{"compound": "YScIn2N4", "space_group": "Cm", "system": "+2% biaxial strain in the (100) plane", "method": "DFT (PBE)", "calculated direct gap Eg,dir [eV]": 0.917}
{"compound": "rhombohedral CHf2N", "space_group": "#166", "method": "LAK", "average DOS within approximately ±0.2 eV of the Fermi level [states/eV per atom]": 0.202, "mean Fermi velocity ⟨vF⟩ [10⁵ m/s]": 9.754}
{"compound": "orthorhombic NbO8TiV2", "space_group": "#65", "method": "SCAN", "total magnetic moment per atom [Bohr magnetons per atom]": 0.25}
{"compound": "cubic AuW", "space_group": "#221", "method": "DFT (PBE)", "V/N [Å³/atom]": 17.0}
{"compound": "orthorhombic Ag3Cu3Sn2", "space_group": "#25", "method": "MACE-MPA-0 (machine-learned potential)", "incompressibility [GPa]": 79}
{"compound": "tetragonal Fe3O6Rb5", "space_group": "#122", "method": "DFT (r2SCAN)", "total magnetic moment per atom [Bohr magnetons per atom]": 0.21}
{"compound": "rhombohedral ordered Ge1.5Si1.5N4", "space_group": "#146", "system": "(0001) biaxial strain, ε = -1.2%", "method": "DFT (PBE)", "strain along the (0001) plane normal [%]": 0.597}
{"compound": "orthorhombic MoSi6Ta2", "space_group": "#21", "method": "DFT (PBEsol)", "average DOS within approximately ±0.2 eV of the Fermi level [states/eV per atom]": 0.310}
{"compound": "delta3-MoN", "system": "(0001) biaxial strain, ε = +1%", "method": "DFT (PBE)", "strain along the (0001) plane normal [%]": -0.588}
{"compound": "P", "system": "nanosheet", "method": "DFT-LDA", "E_vac − E_VBM [eV]": 5.02}
{"compound": "W3S5Se", "system": "sheet", "method": "hybrid DFT (HSE06)", "remark": "doubtful", "E_vac − E_VBM [eV]": 5.83}
{"compound": "tetragonal ordered Sn0.25Si0.75O2", "space_group": "#115", "method": "rigid-ion Morse (force field)", "lowest optical phonon frequency at Γ (imaginary shown as negative) [cm⁻¹]": -58.67}
{"compound": "monoclinic Ge2HfO8Ti", "space_group": "#12", "system": "(010) biaxial strain, ε = +2%", "method": "DFT (r2SCAN)", "d_max from Ti to its first coordination shell [Å]": 2.079, "strain along the (010) plane normal [%]": -1.134}
{"compound": "tetragonal AsCu3Se4", "space_group": "#121", "method": "PET-MAD-S 1.6 (machine-learned potential)", "V/N [Å³/atom]": 21.4}
{"compound": "ordered AlSe0.5S0.5", "system": "nanosheet, in-plane εxx = εyy = +1.5%", "method": "DFT (PBEsol)", "E_vac − E_VBM [eV]": 6.01}
{"compound": "rock-salt CeSb", "system": "(001) biaxial strain, ε = -1%", "method": "DFT (PBEsol)", "remark": "doubtful", "average DOS within approximately ±0.2 eV of the Fermi level [states/eV per atom]": 3.148, "degree of spin polarisation around EF [%]": 83.47}
{"compound": "cubic CuZr", "space_group": "#221", "system": "(111) biaxial strain, ε = +1%", "method": "DFT (r2SCAN)", "mean Fermi velocity ⟨vF⟩ [10⁵ m/s]": 2.893}
{"compound": "Be2Zn2S3Se", "space_group": "P3m1", "method": "GW (G₀W₀@PBE)", "calculated band gap [eV]": 3.24}
{"compound": "trigonal Mn2Te3Zn", "space_group": "#164", "system": "uniaxial strain ε = -1.5% along [0001]", "method": "DFT (PBEsol)", "cell length a [Å]": 3.925, "c [Å]": 9.792, "D_calc [g/cc]": 7.093, "average nearest-neighbour interatomic distance [Å]": 2.779, "shortest Mn–X distance (X in the first shell) [Å]": 2.764, "d_max from Mn to its first coordination shell [Å]": 2.765}
{"compound": "hexagonal HfN", "space_group": "#194", "method": "CHGNet 0.3.0 (machine-learned potential)", "V/N [Å³/atom]": 12.0, "expt.": "HfN (Fm-3m): volume = 11.53 Å³/atom (diffraction)"}
{"compound": "orthorhombic AsIn3P2", "space_group": "#44", "method": "DFT (r2SCAN)", "cell length a [Å]": 4.223, "lattice parameter b [Å]": 12.67, "c [Å]": 5.971, "D_calc [g/cc]": 5.004, "average nearest-neighbour interatomic distance [Å]": 2.570}
{"compound": "YScGaN3", "space_group": "P3m1", "method": "PET-OMat-S (machine-learned potential)", "Voigt–Reuss–Hill shear modulus [GPa]": 53.72, "Hill Young's modulus EH [GPa]": 146.2, "second-order elastic constant C11 [GPa]": 311.3, "second-order elastic constant C12 [GPa]": 133.8, "second-order elastic constant C13 [GPa]": 83.64, "second-order elastic constant C33 [GPa]": 343.7}
{"compound": "monoclinic BeLi2O4Si", "space_group": "#7", "method": "PBE+D3(BJ)", "V/N [Å³/atom]": 8.8, "expt.": "volume = 8.88 Å³/atom (diffraction)"}
{"compound": "tetragonal Cs2HgSe", "space_group": "#123", "system": "P4/mmm chemical order, 67% hetero-pairs", "method": "MACE-MPA-0 (machine-learned potential)", "energy relative to the Fm-3m ordering [meV per atom]": 70.70}